formula & space group & case & functional & remark & result & observed \\
\hline
W2VSi6 & Fmmm & - & LDA (VWN) & - & density of states within about 0.2 eV of the Fermi level 0.318 states/eV per atom & - \\
Mn2As & P4/nmm & on the lattice of Mn2Sb & PBEsol+SOC & - & density of states within about 0.2 eV of the Fermi level 0.828 states/eV per atom; largest spin moment on one atom 3.438 μB; largest orbital moment on one atom, in size 0.028 μB & unstrained Mn2As (tetragonal, P4/nmm): ordered moment = 3.5 μB (for Mn, 290 K, Mn II site) \\
Hf$_3$S$_2$Se$_2$Te$_2$ & P3m1 & - & rVV10 & - & density of states within about 0.2 eV of the Fermi level 0.233 states/eV per atom & - \\
Li3Ga & Fm-3m & - & DFT-LDA & - & density of states within about 0.2 eV of the Fermi level 0.380 states/eV per atom; mean Fermi velocity 8.268 10⁵ m/s & - \\
IrPtAl$_2$ & Cmme & keeping the IrCuAl$_2$ lattice & DFT (PBEsol) & - & density of states within about 0.2 eV of the Fermi level 0.425 states/eV per atom & - \\
bismuth oxytelluride & I4/mmm & (110) in-plane biaxial strain of -1.6% & LDA (VWN) & - & density of states within about 0.2 eV of the Fermi level 0.060 states/eV per atom & - \\
NbNi$_2$ & Cmcm & (001) in-plane biaxial strain of -0.8% & DFT (PBEsol) & - & density of states within about 0.2 eV of the Fermi level 0.636 states/eV per atom; energy relative to the unstrained cell 1.814 meV/atom; mean in-plane stress, positive in tension -3.212 GPa & - \\
TiMoN & P31m & - & revTPSS & - & density of states within about 0.2 eV of the Fermi level 0.466 states/eV per atom & - \\
Ba$_2$HfTiRh$_2$Sb$_4$ & C222 & - & DFT-LDA & - & density of states within about 0.2 eV of the Fermi level 0.472 states/eV per atom & - \\
LaAl$_2$Si$_2$ & P$\bar{3}$m1 & (0001) in-plane biaxial strain of +2% & PBEsol+D3 & - & density of states within about 0.2 eV of the Fermi level 0.377 states/eV per atom; energy relative to the unstrained cell 6.277 meV/atom; mean in-plane stress, positive in tension 2.357 GPa & - \\
Zr$_2$NbN$_3$ & P$\bar{3}$m1 & - & HSE06 hybrid DFT & - & density of states within about 0.2 eV of the Fermi level 0.297 states/eV per atom & - \\
AuCu$_2$Al & Pmmm & keeping the AuCu$_2$Zn lattice & DFT-LDA & - & density of states within about 0.2 eV of the Fermi level 0.303 states/eV per atom; mean Fermi velocity 9.554 10⁵ m/s & - \\
Pb$_2$CdSnTe$_4$ & P4mm & - & DFT-LDA & - & density of states within about 0.2 eV of the Fermi level 0.172 states/eV per atom & - \\
NbSiC$_2$ & P6$_3$mc & - & HSEsol+SOC & - & density of states within about 0.2 eV of the Fermi level 0.325 states/eV per atom & - \\
ZrVC & C2/m & keeping the ZrTiC lattice & DFT-LDA & - & density of states within about 0.2 eV of the Fermi level 0.870 states/eV per atom & - \\
ordered NbSe$_{0.75}$S$_{0.25}$ & P$\bar{6}$m2 & at a pressure of 10 GPa & DFT (PBEsol) & doubtful: the average over energy may be far from the value at the Fermi level itself, and can even change the other way & density of states within about 0.2 eV of the Fermi level 0.507 states/eV per atom & - \\
D03 Fe$_3$Ge & - & - & HISS & doubtful: the run may have ended in a false, metastable or unconverged electronic or spin state & density of states within about 0.2 eV of the Fermi level 0.730 states/eV per atom; spin polarisation near the Fermi level -75.58 %; largest spin moment on one atom 3.210 μB & Fe3Ge (Pm-3m): ordered moment = 2.2 μB (for Fe, magnetization and Mossbauer spectroscopy) \\
NiAuIn & Imma & +3% uniaxial deformation along [010], cell otherwise fixed & HSE06 hybrid DFT & - & density of states within about 0.2 eV of the Fermi level 0.298 states/eV per atom; energy relative to the unstrained cell 6.335 meV/atom; uniaxial stress, positive in tension 3.647 GPa & - \\
TaNbSiC$_3$ & P3m1 & keeping the TaCrSiC$_3$ lattice & SCAN+rVV10 & - & density of states within about 0.2 eV of the Fermi level 0.391 states/eV per atom & - \\
ordered Hf$_{1.5}$Ti$_{0.5}$Pd & P4mm & (001) in-plane biaxial strain of -2.4% & DFT-LDA & - & density of states within about 0.2 eV of the Fermi level 0.708 states/eV per atom; mean in-plane stress, positive in tension -2.634 GPa & - \\
Hf$_2$Ru & P$\bar{3}$m1 & - & r2SCAN meta-GGA & - & density of states within about 0.2 eV of the Fermi level 1.166 states/eV per atom & - \\
RuCo$_8$ & I4/mmm & - & HLE17 & - & density of states within about 0.2 eV of the Fermi level 0.712 states/eV per atom; spin polarisation near the Fermi level -66.85 %; largest spin moment on one atom 1.799 μB & - \\
α-tantalum & - & (111) in-plane biaxial strain of -1.5%, no out-of-plane cell relaxation & DFT (PBEsol) & - & density of states within about 0.2 eV of the Fermi level 1.294 states/eV per atom; mean Fermi velocity 6.233 10⁵ m/s; Drude plasma energy (mean over directions) 9.414 eV; Drude plasma energy (in the basal plane) 9.411 eV; Drude plasma energy (along c) 9.420 eV; resistivity times mean free path, ρλ (mean over directions) 3.994 10⁻¹⁶ Ω m² & unstrained Ta (Im-3m): plasma energy = 7.2 eV (295 K, Drude fit), plasma energy = 6.2 eV \\
Pt$_2$CuAl & P4/mmm & - & LDA (VWN) & - & density of states within about 0.2 eV of the Fermi level 0.186 states/eV per atom; mean Fermi velocity 5.811 10⁵ m/s & - \\